{"formula": "3R-MoSSe", "sg": "R3m", "case": "at 2 GPa", "xc": "PBE+D3(BJ)", "volume per atom [A^3/atom]": 17.7}
{"formula": "In1 Sb1 Se1 Te2", "sg": "Imm2", "case": "(001) in-plane biaxial strain of -1.2%", "xc": "SevenNet-l3i5 (machine-learned potential)", "volume per atom [A^3/atom]": 30.1}
{"formula": "As2 Sn3", "sg": "Pn-3m", "case": "at 0.5 gigapascals", "xc": "PBEsol", "volume per atom [A^3/atom]": 29.6}
{"formula": "Al3 As2 Bi1 O12", "sg": "C2", "xc": "r²SCAN", "volume per atom [A^3/atom]": 14.3}
{"formula": "NbWSn2Se8", "sg": "P3m1", "case": "at 6 GPa", "xc": "PBE+D3(BJ)", "volume per atom [A^3/atom]": 20.4}
{"formula": "Ge1 N8 Si4 Ti1", "sg": "Pm", "xc": "PET-MAD-S 1.6 (machine-learned potential)", "volume per atom [A^3/atom]": 11.3}
{"formula": "zinc-blende ZnO", "xc": "LDA+U", "volume per atom [A^3/atom]": 10.7, "measured": "ZnO (P63mc): volume 11.80 Å³/atom (diffraction)"}
{"formula": "ordered Al0.25In0.75Sb", "sg": "P-43m", "xc": "PBE", "volume per atom [A^3/atom]": 34.8}